Calculated properties

We ran diffusion Monte Carlo on cohesion (with LDA's fixed nodes, against r²SCAN+rVV10) on orthorhombic SbAsSe<sub>3</sub> [Pnma] and found that its DMC correction to the cohesive energy is -0.23 eV/atom.
When cubic CuNi<sub>2</sub>O<sub>4</sub> [Fd-3m] (double counting: fixed, bands: pbesol, kelvin: 600) is calculated with PBEsol+DMFT at 600 K with a fixed double counting, the share of the density of states projected onto magnetic ions at the poorer gap edge in dynamical mean-field theory (0 if there is no gap or a wide band sets it) is 0.00 %.
Measurements on Na2S (Fm-3m) find a volume of 23.39 Å³/atom (diffraction). When anticotunnite sodium sulfide is calculated with r²SCAN+rVV10, the cell volume per atom is 20.8 Å^3/atom.
In the lab, FeCo (phase not stated) shows a band gap of 0 eV (metallic, no gap). We ran r2SCAN meta-GGA on CsCl-type FeCo and found that its calculated energy band gap is 0.00 eV.
Experimentally, NbMnSi (P-62m) has a volume of 14.07 Å³/atom (diffraction). When hexagonal NbMnSi [P-62m] is calculated with r²SCAN+rVV10, the cell volume per atom is 14.3 Å^3/atom.
We ran r²SCAN+rVV10 on Cu(H2PO2)2 [Pbca] (remark: the magnetic order is undecided) and found that its magnetic moment per atom is 0.00 Bohr magnetons per atom.
We ran G0W0 from r²SCAN, before the exciton on orthorhombic CaB<sub>2</sub>C<sub>6</sub> [Fmm2] and found that its calculated fundamental gap from G0W0 without electron–hole interaction is 1.05 eV.
When dehydrated hemimorphite (Zn<sub>4</sub>Si<sub>2</sub>O<sub>7</sub>(OH)<sub>2</sub>) is calculated with HSE06 hybrid DFT, the calculated energy band gap is 5.03 eV.